| formula | symmetry | case | method | remark | result | experimental value |
|---|---|---|---|---|---|---|
| NiZrGeAs | P4/nmm | - | r²SCAN | - | D(E) averaged from about 0.2 eV below to about 0.2 eV above E_F 0.798 states/eV per atom | - |
| Ba2Ca7Se3Te6 | Cm | - | PET-MAD-S 1.6 (machine-learned potential) | - | formation energy per atom -2.06 eV/atom | - |
| HfRh2Ga | P4/mmm | neutral N interstitial, cell size N_atoms = 32 | r²SCAN | - | largest displacement of a host atom 0.364 Å | - |
| LiYB4H16 | P-42m | neutral H-site vacancy (site 2 of 3), vs. pure elements, 44 atoms/cell | r2SCAN+D3(BJ) | - | formation energy 1.81 eV | - |
| Pt2Al3 | P-3m1 | - | GGA-PBEsol | - | D(E) averaged from about 0.4 eV below to about 0.4 eV above E_F 0.197 states/eV per atom | - |
| Mn3Co4Ga | I4/mmm | (100) slab, 7.9 Å slab | GGA-PBEsol | - | net spin moment 1.48 μ_B/atom | - |
| RbAgHgTe2 | C2/m | (100) slab, 6.9 Å slab | GGA-PBEsol | - | E_vac − E_CBM 3.20 eV | - |
| SrPdF6 | R-3m | (11-20) slab, 14.5 Å slab | r²SCAN | - | VBM depth below vacuum 8.91 eV | - |
| Pd2SeS3 | Pc | atomically thin sheet, N = 3 layers | LDA | - | E_vac − E_CBM 4.98 eV | - |
| Mg5Zn7Ge6O24 | P1 | - | r2SCAN+D3(BJ)-ATM | - | mean electronic dielectric constant ε_∞ 2.996; directionally averaged long-wavelength refractive index 1.731 | - |
| Nb2Pd9Sb | P4/mmm | neutral Pd antisite on the Nb site, vs. pure elements, 24 atoms/cell | r²SCAN | - | formation energy 0.45 eV | - |
| Cs3TaO4 | I-42m | - | GGA-PBEsol | - | bulk modulus K 29 GPa | - |
| monoclinic NaSbS2 | C2/c | (001) slab, 14.2 Å slab | HSEsol | - | calculated E_g^dir 1.314 eV | NaSbS2 (alloy, Fm-3m): smallest direct gap = 2.0 eV (film, optical absorption) |
| Si8C6SnGe | Pm | - | LDA | - | D(E) averaged from about 0.4 eV below to about 0.4 eV above E_F 0.143 states/eV per atom | - |
| cubic MgO2 | - | As-for-Mg substitution, on 1 of 16 sublattice sites | HSE06 | doubtful: it includes the strain energy of another functional's geometry | substitutional energy 8.62 eV | - |
| LuGaB2O5N | P1 | two solute atoms far from each other | GGA-PBEsol | - | total spin magnetic moment of the cell 2 μB; maximum site-projected spin moment 0.463 μB; defect pairing energy (negative when pairing is favourable) -0.018 eV | - |